Computed values

[PET-MAD-S 1.6 (machine-learned potential)] CsNaCl2 in R-3m: average volume per atom = 31 Å^3/atom
[DFT-LDA] (100) W₂MoSi₆ surface in C2/m, film 11.8 angstroms in thickness (remark: doubtful: it includes the strain energy of another functional's geometry): surface energy per unit area = 2.9 J/m2
[DFT-LDA] (110) Nb₂RuPt surface in P4/mmm, film 8.1 angstroms in thickness: work function φ = 4.4 eV
[GGA-PBE] InAs in I-4m2, S substituting for As, under -1% of biaxial strain in the (001) plane, 6.25% S: unit-cell parameter a = 4.322 Å, c = 6.295 Å, avg. dopant–NN distance (4 neighbors) = 2.692 Å, volume change per atom = 0.355 %
[GGA-PBEsol] NaYBi in I4/mmm: unit-cell parameter a = 4.776 Å, c = 16.64 Å, mass density = 5.617 g/cm³, average nearest-neighbor distance = 3.203 Å, minimum nearest-neighbour distance = 3.199 Å
[GGA-PBE] (100) RuCuAl₄ surface in P4/nmm, film 8.3 angstroms in thickness: surface energy per unit area = 1.3 J/m2
[SevenNet-l3i5+D3(BJ) (machine-learned potential)] LaY2ScO6 in R3: ΔE_f = -3.6 eV atom⁻¹
[r2SCAN+rVV10] (100) Cu₂As surface in P4/nmm, film 7.5 angstroms in thickness (remark: doubtful: it includes the strain energy of another functional's geometry): surface energy per unit area = 1.2 J/m2
[HSE06@PBE] rhombohedral YOF in R-3m: computed direct gap E_g,dir = 6.832 eV [experiment: band gap 7.2 eV (powder)]
[GGA-PBEsol] (112̄0) Al₂NP surface in P3m1, film 6.9 angstroms in thickness: surface energy per unit area = 0.5 J/m2
[GGA-PBEsol] TiTaC in Imma: density of states within about 0.4 eV of the Fermi energy = 0.626 states/eV per atom
[DFT-LDA] MgZn₂O₃ in P3m1, substitutional Ni on the Zn site (site 1 of 2), 25% Ni-doped (remark: doubtful: the moment doesn't fit the electron count, so bands are partly filled on this k-mesh): net spin magnetisation per cell = 1.802 μ_B, highest spin magnetic moment among all atomic sites = 1.353 μ_B
[HSEsol] ZrTiS4 in Pmmn, Fe substituting for Ti, 1 in 4: computed widest gap in the density of states around E_F = 0.675 eV, computed energy gap between occupied and unoccupied states = 0.675 eV, net spin magnetisation per cell = 4 μ_B, highest spin magnetic moment among all atomic sites = 3.431 μ_B
[PBE+D3(BJ)] (112̄0) AlB₂P₂As surface in P3m1, film 8.7 angstroms in thickness: conduction band minimum below the vacuum level = 4.6 eV
[DFT-LDA] Ti₄CN₃ in Pmmm, substitutional Cl on the N site (site 2 of 2), 8.33% Cl-doped: density of states within about 0.4 eV of the Fermi energy = 0.391 states/eV per atom
[GGA-PBEsol] Sc₅GaN₆ in P3̄m1, substitutional Hf on the Sc site (site 3 of 3), 1/20 substitution (remark: doubtful): energy of substitution = -0.6 eV
[GGA-PBE] Ti₄Ru₂C₃N₃ in Pm (remark: doubtful): density of states within about 0.4 eV of the Fermi energy = 0.372 states/eV per atom
[GGA-PBE] (112̄0) PbSnO₂ surface in R3m, film 7.6 angstroms in thickness: average nearest-neighbor distance = 2.127 Å, separation of the film's two opposite outermost atomic planes = 5.771 Å, minimum nearest-neighbour distance = 2.083 Å
[r2SCAN meta-GGA] (100) ordered Sn₀.₅Ge₀.₅O₂ surface in I4̄m2, film 5.8 angstroms in thickness: surface energy per unit area = 1.0 J/m2
[PET-OMAD-S (machine-learned potential)] (100) KLiZnS₂ surface in I4̄m2, film 3.9 angstroms in thickness: surface energy per unit area = 0.4 J/m2
[r2SCAN meta-GGA] AlP in I4̄m2, substitutional Pb on the Al site, doped at 1 in 16, biaxially strained by -2% in the (001) plane: computed widest gap in the density of states around E_F = 1.251 eV, computed energy gap between occupied and unoccupied states = 0.000 eV [experiment: undoped AlP (F-43m): band gap 2.45 eV (300 K, indirect)]
[DFT-LDA] CdHgZnS₃ in Imm2: B_0 = 73 GPa
[GGA-PBEsol] GeIn2Te4, As substituting for Te (3-fold site) in a sheet, 1 in 16: density of states within about 0.4 eV of the Fermi energy = 0.319 states/eV per atom
[DFT-LDA] 2H-TaS2 in P63/mmc, sheet, 1 layer: density of states within about 0.2 eV of the Fermi energy = 0.731 states/eV per atom
[GGA-PBEsol] Ga₃Al₃As₃SbP₂ in P31m: directional harmonic mean hole mass ⟨1/m_h*⟩⁻¹ = 0.232 m_e, arithmetic mean of the Voigt and Reuss shear moduli = 40.46 GPa, Young's modulus (Voigt–Reuss–Hill average) = 102.3 GPa, highest zone-center phonon frequency of the computed cell = 403.6 cm-1, formation energy referenced to the P3m1 phases of GaAlAsSb and GaAlAsP = -6.563 meV/atom, ν (Hill average) = 0.264
[DFT-LDA] Cd₂ZnTe₃ in Cm, substitutional Sb on the Zn site, 1/5 substitution (remark: doubtful: it includes the strain energy of another functional's geometry): energy of substitution = 2.4 eV
[GGA-PBE] (010) Ta₂NbCN₂ surface in Amm2, film 13.8 angstroms in thickness: density of states within about 0.2 eV of the Fermi energy = 0.401 states/eV per atom
[GGA-PBEsol] PbB₂C₂ in I4/mcm (remark: doubtful): stiffness matrix element C44 = 24.74 GPa, ν (Hill average) = 0.302, isotropic aggregate V_P = 5.429 km s⁻¹, polycrystalline shear wave velocity = 2.890 km s⁻¹, Debye temperature from elastic constants = 414.3 K
[GGA-PBEsol] ordered Hf₀.₅Zr₀.₅Si, (010)-oriented slab, ~11 Å thick, indexed on the ordered crystal's axes: density of states within about 0.2 eV of the Fermi energy = 0.671 states/eV per atom
[r2SCANh] CdInGaSe₄ in I4̄, substitutional Pb on the Ga site, 1/5 substitution (remark: doubtful): computed widest gap in the density of states around E_F = 0.606 eV, net spin magnetisation per cell = 1 μ_B
[DFT-LDA] TaMo in Cmmm: density of states within about 0.4 eV of the Fermi energy = 0.723 states/eV per atom
[PW91] (100) C54 TiGe₂ surface in Fddd, film 7.6 angstroms in thickness: density of states within about 0.2 eV of the Fermi energy = 0.792 states/eV per atom